DFT results

orthorhombic AlCa3In2 (Cmmm, #65) was studied in GGA-PBEsol, where its DOS near E_F (about ±0.2 eV) equals 0.433 states/eV per atom, its Voigt–Reuss–Hill shear modulus equals 22.23 GPa, its E_VRH equals 56.09 GPa, its isotropically averaged Drude plasma energy equals 5.897 eV, its bulk resistivity × MFP, directional mean equals 12.55 10⁻¹⁶ Ω m² and its Poisson's ratio (Voigt–Reuss–Hill average) equals 0.262.
Within r²SCAN, tetragonal InSnZr2 (P4/mmm, #123) is found to have a DOS near E_F (about ±0.2 eV) of 0.484 states/eV per atom, an average band velocity magnitude at E_F of 5.617 10⁵ m/s, an isotropically averaged Drude plasma energy of 4.855 eV, an intraband plasma frequency ω_p (E ∥ ab) of 5.424 eV, a bulk resistivity × MFP, directional mean of 13.77 10⁻¹⁶ Ω m² and a bulk resistivity × MFP, basal plane of 11.48 10⁻¹⁶ Ω m².
Within vdW-DF3-opt2, tetragonal Ag3Au (I4/mmm, #139) (-2% equibiaxial strain in (001)) is found to have a DOS near E_F (about ±0.2 eV) of 0.260 states/eV per atom and an average band velocity magnitude at E_F of 13.01 10⁵ m/s.
orthorhombic RhV (Cmmm, #65) (+1.5% equibiaxial strain in (100)) was studied in HISS, where its DOS near E_F (about ±0.2 eV) equals 0.218 states/eV per atom, its average band velocity magnitude at E_F equals 3.180 10⁵ m/s, its E_strained − E_unstrained equals 9.744 meV atom⁻¹ and its mean in-plane stress (negative in compression) equals 7.722 GPa.
Within GGA-PBEsol, rhombohedral F6FeMg (R-3, #148) (+2.4% equibiaxial strain in (0001)) (remark: doubtful: two programs disagree under PBEsol) is found to have a DOS near E_F (about ±0.2 eV) of 0.533 states/eV per atom, an electron spin polarization in an energy window around E_F of 99.49 % and a maximum site-projected spin moment of 3.164 μ_B.
Within HSE, tetragonal AlCuTa (I4mm, #107) is found to have a DOS near E_F (about ±0.2 eV) of 0.306 states/eV per atom and an average band velocity magnitude at E_F of 6.750 10⁵ m/s.
tetragonal Al2MoRh3 (P4/mmm, #123) was studied in BEEF-vdW, where its DOS near E_F (about ±0.2 eV) equals 0.433 states/eV per atom, its Voigt–Reuss–Hill shear modulus equals 120.5 GPa, its E_VRH equals 303.8 GPa, its C11 equals 386.1 GPa, its C12 equals 97.12 GPa and its C13 equals 154.6 GPa.
Within vdW-DF-cx, orthorhombic CSiSn (Imm2, #44) is found to have a DOS near E_F (about ±0.2 eV) of 0.214 states/eV per atom.
cubic AgCuMgZr (F-43m, #216) (lattice fixed to that of MgZrAuAg) was studied in GGA-PBEsol, where its DOS near E_F (about ±0.2 eV) equals 0.527 states/eV per atom, its average band velocity magnitude at E_F equals 4.481 10⁵ m/s, its isotropically averaged Drude plasma energy equals 4.001 eV and its bulk resistivity × MFP, directional mean equals 15.80 10⁻¹⁶ Ω m².
orthorhombic B4Mo2Ti (Immm, #71) was studied in LAK, where its DOS near E_F (about ±0.2 eV) equals 0.354 states/eV per atom.
Within HSE, CoCrN2 (P63mc) (remark: doubtful: a missing or small moment may come from starting with too little spin, or none) is found to have a DOS near E_F (about ±0.2 eV) of 0.253 states/eV per atom.
Within HSE, hexagonal MoN4Ta3 (P-6m2, #187) is found to have a DOS near E_F (about ±0.2 eV) of 0.307 states/eV per atom, a Voigt–Reuss–Hill shear modulus of 234.7 GPa, an E_VRH of 582.4 GPa, a C11 of 673.3 GPa, a C12 of 230.6 GPa and a C13 of 175.7 GPa.
Within optB86b-vdW, FeB-type titanium monosilicide (+0.5% equibiaxial strain in (001)) is found to have a DOS near E_F (about ±0.2 eV) of 0.309 states/eV per atom, an E_strained − E_unstrained of 0.700 meV atom⁻¹ and a mean in-plane stress (negative in compression) of 1.575 GPa.
tetragonal As2Cr3O2Sr2 (I-4m2, #119) was studied in HSE, where its DOS near E_F (about ±0.2 eV) equals 0.258 states/eV per atom, its electron spin polarization in an energy window around E_F equals 25.90 % and its maximum site-projected spin moment equals 3.669 μ_B. Experiment gives As2Cr3O2Sr2 (I4/mmm) an ordered moment of 3.34 μB (for Cr, neutron powder diffraction).
tetragonal dimanganese arsenide (Mn2As) (P4/nmm, #129) (+3% axial strain along [100] at fixed cross-section) was studied in HSE, where its DOS near E_F (about ±0.2 eV) equals 0.187 states/eV per atom, its electron spin polarization in an energy window around E_F equals -15.75 %, its maximum site-projected spin moment equals 4.466 μ_B, its E_strained − E_unstrained equals 6.206 meV atom⁻¹ and its σ (uniaxial, tension positive) equals 3.575 GPa. In the lab, unstrained Mn2As (P4/nmm) shows an ordered moment of 3.5 μB (for Mn, neutron powder diffraction).
tetragonal AuO (P42/mmc, #131) was studied in HSE, where its DOS near E_F (about ±0.2 eV) equals 0.230 states/eV per atom and its average band velocity magnitude at E_F equals 6.396 10⁵ m/s.
monoclinic AgAu4In (C2/m, #12) (uniaxial [001] strain of -0.8%) was studied in DFT-LDA, where its DOS near E_F (about ±0.2 eV) equals 0.290 states/eV per atom, its E_strained − E_unstrained equals 0.129 meV atom⁻¹ and its σ (uniaxial, tension positive) equals -0.590 GPa.
Within WC, hexagonal dinickel germanide (Ni2Ge) (P63/mmc, #194) is found to have a DOS near E_F (about ±0.2 eV) of 0.608 states/eV per atom.
AuCd-type MoPt (-0.8% equibiaxial strain in (010)) was studied in HSE, where its DOS near E_F (about ±0.2 eV) equals 0.408 states/eV per atom, its average band velocity magnitude at E_F equals 5.612 10⁵ m/s, its E_strained − E_unstrained equals 4.147 meV atom⁻¹ and its mean in-plane stress (negative in compression) equals -5.739 GPa.
Within DFT-LDA, VAuGa (P-62m) (remark: not the ground state) is found to have a DOS near E_F (about ±0.2 eV) of 1.304 states/eV per atom, an electron spin polarization in an energy window around E_F of 47.52 % and a maximum site-projected spin moment of 1.675 μ_B.
Within r²SCAN, tetragonal Al2V2Zr (P4/mbm, #127) (lattice fixed to that of ZrTi2Al2) is found to have a DOS near E_F (about ±0.2 eV) of 0.920 states/eV per atom.
Hf3SSe2Te3 (P3m1) (-1.5% biaxial strain in the (0001) plane) was studied in rVV10, where its DOS near E_F (about ±0.2 eV) equals 0.252 states/eV per atom and its mean in-plane stress (negative in compression) equals -1.673 GPa.
tetragonal CrRuTaV (P4mm, #99) was studied in HSE, where its DOS near E_F (about ±0.2 eV) equals 0.221 states/eV per atom, its average band velocity magnitude at E_F equals 4.922 10⁵ m/s, its Voigt–Reuss–Hill shear modulus equals 127.8 GPa, its E_VRH equals 330.6 GPa, its C11 equals 520.6 GPa and its C12 equals 124.3 GPa.
Within GGA-PBEsol, tetragonal AlCu2O2ScTe2 (P4mm, #99) is found to have a DOS near E_F (about ±0.2 eV) of 0.239 states/eV per atom.
Within SOGGA, cubic In4Pt (Pm-3m, #221) is found to have a DOS near E_F (about ±0.2 eV) of 0.508 states/eV per atom.
tetragonal PrRhSi (P4/nmm, #129) was studied in PBEsol+SOC, where its DOS near E_F (about ±0.2 eV) equals 2.129 states/eV per atom, its maximum site-projected spin moment equals 1.939 μ_B and its maximum on-site orbital magnetic moment (absolute value) equals 1.497 μ_B.
HfZrMn4 (F-43m) (+1% uniaxial strain along [110], other dimensions held) was studied in GGA-PBEsol, where its DOS near E_F (about ±0.2 eV) equals 1.077 states/eV per atom, its electron spin polarization in an energy window around E_F equals 38.19 %, its maximum site-projected spin moment equals 0.867 μ_B, its E_strained − E_unstrained equals 1.141 meV atom⁻¹ and its σ (uniaxial, tension positive) equals 2.698 GPa.
Within DFT-LDA, tetragonal AgIrSc2 (P4/mmm, #123) is found to have a DOS near E_F (about ±0.2 eV) of 0.702 states/eV per atom and an average band velocity magnitude at E_F of 3.571 10⁵ m/s.
TaRuAl (I4mm) was studied in r²SCAN, where its DOS near E_F (about ±0.2 eV) equals 0.391 states/eV per atom, its average band velocity magnitude at E_F equals 3.435 10⁵ m/s, its isotropically averaged Drude plasma energy equals 2.892 eV, its intraband plasma frequency ω_p (E ∥ ab) equals 2.542 eV, its c-axis Drude plasma frequency equals 3.488 eV and its bulk resistivity × MFP, directional mean equals 24.38 10⁻¹⁶ Ω m².
Within WC, cubic AlHfIrMg (F-43m, #216) is found to have a DOS near E_F (about ±0.2 eV) of 0.227 states/eV per atom and an average band velocity magnitude at E_F of 3.177 10⁵ m/s.
orthorhombic HfN4TiZr2 (Cmmm, #65) was studied in mTASK, where its DOS near E_F (about ±0.2 eV) equals 0.363 states/eV per atom.
orthorhombic Hf3N4Ta (Pmm2, #25) (uniaxial [100] strain of +1.5%) was studied in GGA-PBEsol, where its DOS near E_F (about ±0.2 eV) equals 0.305 states/eV per atom, its E_strained − E_unstrained equals 3.828 meV atom⁻¹ and its σ (uniaxial, tension positive) equals 7.297 GPa.